DFT results

MgRuO4 [Pnc2] by DFT (r2SCAN) -> cell volume per atom 10.5 Å³ per atom
MnGaRhO₆ [#102] by r2SCAN+U -> cell volume per atom 9.9 Å³ per atom
CoCl2·2H2O [C2/m] by r2SCAN+U+rVV10 -> cell volume per atom 11.8 Å³ per atom [experiment: volume = 12.24 Å³/atom (298 K, diffraction)]
ordered Cs₀.₁₂₅Rb₀.₅K₀.₃₇₅I [#166] by r2SCAN+rVV10 -> cell volume per atom 47.6 Å³ per atom
Ga4SnO7 [Pmn21] by DFT (r2SCAN) -> cell volume per atom 14.6 Å³ per atom
Zr4CO [Pnc2] by DFT (r2SCAN) -> cell volume per atom 16.4 Å³ per atom
ScTiCoNi [#216] by DFT (r2SCAN) -> cell volume per atom 14.5 Å³ per atom
Nd2Ti2O5S2 [I4/mmm] by DFT (r2SCAN) -> cell volume per atom 15.7 Å³ per atom
BaPd2O3 [I41/amd] by DFT (r2SCAN) -> cell volume per atom 15.8 Å³ per atom
Ag₂PdF₅ [#15] by DFT (r2SCAN) -> cell volume per atom 14.3 Å³ per atom
Ba₃TiNb₂O₉ [#164] by r2SCAN+U -> cell volume per atom 13.5 Å³ per atom
Sr3MnTiO7 [I4mm] by r2SCAN+U -> cell volume per atom 12.5 Å³ per atom
ordered CdTe₀.₅S₀.₅ [#122] by r2SCAN+rVV10 -> cell volume per atom 29.4 Å³ per atom
CaY₂O₄ [#63] by DFT (r2SCAN) -> cell volume per atom 14.1 Å³ per atom
ZrV₃O₉ [#9] by r2SCAN+U -> cell volume per atom 17.0 Å³ per atom
Ca₂ZnPN [#11] by DFT (r2SCAN) -> cell volume per atom 18.7 Å³ per atom
YSi₃N₅ [#19] by DFT (r2SCAN) -> cell volume per atom 11.3 Å³ per atom
AgOCN [#11] by r2SCAN+rVV10 -> cell volume per atom 14.0 Å³ per atom [experiment: volume = 14.89 Å³/atom (diffraction)]
CoGeS [P21/c] by DFT (r2SCAN) -> cell volume per atom 14.3 Å³ per atom
Dy2V2O7 [Fd-3m] by r2SCAN+U -> cell volume per atom 11.3 Å³ per atom
Bi₃O₄Cl [#15] by DFT (r2SCAN) -> cell volume per atom 19.1 Å³ per atom [experiment: volume = 18.66 Å³/atom (293 K, diffraction)]
filled skutterudite CeRu₄As₁₂ by DFT (r2SCAN) -> cell volume per atom 18.2 Å³ per atom
PrOBr [#129] by DFT (r2SCAN) -> cell volume per atom 21.6 Å³ per atom [experiment: volume = 20.59 Å³/atom (293 K, diffraction)]
Tm₂Ti₂O₇ [#227] by DFT (r2SCAN) -> cell volume per atom 11.3 Å³ per atom
CuV₃O₈ [#8] by DFT (r2SCAN) -> cell volume per atom 12.3 Å³ per atom
ordered Sn₀.₅Si₀.₅F₃ [#15] by DFT (r2SCAN) -> cell volume per atom 12.8 Å³ per atom
Sm₃AgSiS₇ [#173] by DFT (r2SCAN) -> cell volume per atom 21.5 Å³ per atom
Ba₃PtO₄ [#139] by DFT (r2SCAN) -> cell volume per atom 18.2 Å³ per atom
BaZnTe₂O₇ [#40] by DFT (r2SCAN) -> cell volume per atom 14.3 Å³ per atom [experiment: volume = 14.12 Å³/atom (296 K, diffraction)]
TeSe₅ [#5] by r2SCAN+rVV10 -> cell volume per atom 27.9 Å³ per atom
In4P6N12S [Cm] by DFT (r2SCAN) -> cell volume per atom 13.5 Å³ per atom
FeSn₂(BO₃)₂ [#12] by r2SCAN+U+rVV10 -> cell volume per atom 12.8 Å³ per atom